Simulation summary

cubic barium zirconate, spin-unpolarized
functional: r²SCAN
volume: 14.9 Å³ per atom
lab value: BaZrO3 (Pm-3m): volume = 14.73 Å³/atom (diffraction)

Bi4O7 (P-1)
functional: HSE
volume: 15.7 Å³ per atom
lab value: volume = 15.47 Å³/atom (diffraction)

Mg3Zn7Te2O16 (C2221)
functional: r²SCAN
volume: 11.1 Å³ per atom

NiPt (P-3m1)
functional: r²SCAN
volume: 13.4 Å³ per atom

tantalum ditelluride (Cmc21)
functional: optB86b-vdW
volume: 26.6 Å³ per atom
lab value: TaTe2 (C2/m): volume = 26.32 Å³/atom (diffraction)

hcp Ni (P63/mmc)
functional: OFR2
volume: 10.4 Å³ per atom
lab value: Ni (Fm-3m): volume = 10.94 Å³/atom (diffraction)

Hf2AuB3 (P-3m1)
functional: r²SCAN
volume: 12.2 Å³ per atom

Ir9HgSn8Sb2 (P-3m1)
functional: r²SCAN
volume: 20.3 Å³ per atom

Be2GaSi2N5 (P21)
functional: r²SCAN
volume: 8.9 Å³ per atom

Al2GeO4 (Ama2)
functional: r²SCAN
volume: 13.8 Å³ per atom

LaZnSbO (P4/nmm)
functional: r2SCAN+rVV10
volume: 21.1 Å³ per atom

Zn2V3O8 (P4332)
functional: r2SCAN+U+rVV10
volume: 10.9 Å³ per atom

CHS3 (P21)
functional: r2SCAN+rVV10
volume: 18.6 Å³ per atom

Nb4MnGaSi2 (I4/mcm)
functional: r²SCAN
volume: 15.6 Å³ per atom

Ag2AuTaTe4 (P-42m)
functional: r2SCAN+rVV10
volume: 31.3 Å³ per atom

Ca9ReO9 (P4/nmm)
functional: GGA-PBEsol
volume: 13.5 Å³ per atom